Simulation summary

GeTi$_{3}$O$_{8}$ [R3m, no. 160], ε$_{biax}$ = +3.6% in the (0001) plane by PBEsol -> calculated smallest direct gap 3.440 eV
In$_{2}$Cd$_{3}$ [P$\bar{3}$m1, no. 164] by revPBE -> density of states within about 0.2 eV of the Fermi level 0.402 states/eV per atom
Ga$_{8}$As$_{5}$Sb$_{3}$ [Cm, no. 8], +1% strain applied along the [001] axis by PBE -> lattice constant a 13.88 Å, lattice constant b 4.185 Å, lattice constant c 14.67 Å, density 5.139 g/cm³, mean distance to the nearest neighbour 2.527 Å, shortest distance from As to its first shell of neighbours 2.474 Å
AlGaCu$_{2}$O$_{4}$ [P$\bar{3}$m1, no. 164] by PBEsol -> energy of formation -1.77 eV per atom
Si$_{8}$C$_{5}$Ge$_{3}$ [Pm, no. 6], at a pressure of 5 GPa by GFN1-xTB (tight binding) (remark: doubtful: it relaxed to a cell whose proportions differ from the given one's by over 8%) -> calculated band gap 0.00 eV
CrB-type NiZr, -2.4% biaxial strain in (001), no Poisson relaxation by PET-OMAD-S (machine-learned potential) -> energy relative to the unstrained cell 16.67 meV/atom, mean in-plane stress, positive in tension -7.307 GPa
Pt$_{7}$ZrSi$_{8}$ [Pm, no. 6] by PBEsol -> calculated band gap 0.00 eV
GeZnO$_{2}$ [P4mm, no. 99] by rev-vdW-DF2 (remark: doubtful: the cell is unstable against strain in DFT) -> elastic constant C11 70.03 GPa, elastic constant C12 91.93 GPa, elastic constant C13 10.97 GPa, elastic constant C33 17.15 GPa, elastic constant C44 -8.62 GPa
NiCoSi$_{2}$ [P2$_{1}$, no. 4], +1% strain applied along the [001] axis by LDA -> density of states within about 0.2 eV of the Fermi level 0.389 states/eV per atom, energy relative to the unstrained cell 0.700 meV/atom, uniaxial stress, positive in tension 2.228 GPa
lanthanum scandium oxide (LaScO$_{3}$) [P3m1, no. 156], at a pressure of 3 GPa by r²SCAN -> calculated band gap 4.06 eV [experimental value: LaScO3 (Pnma) at ambient pressure: band gap 6.0 eV (onset of optical conductivity)]
TiHfSr$_{2}$O$_{6}$ [P4/mmm, no. 123] by PET-MAD-S 1.6 (machine-learned potential) -> volume 12.9 Å³ per atom
ZrAl$_{2}$CaO$_{6}$ [P4/mmm, no. 123] by MACE-MPA-0 (machine-learned potential) (remark: without LO-TO splitting) -> top optical phonon 818 cm⁻¹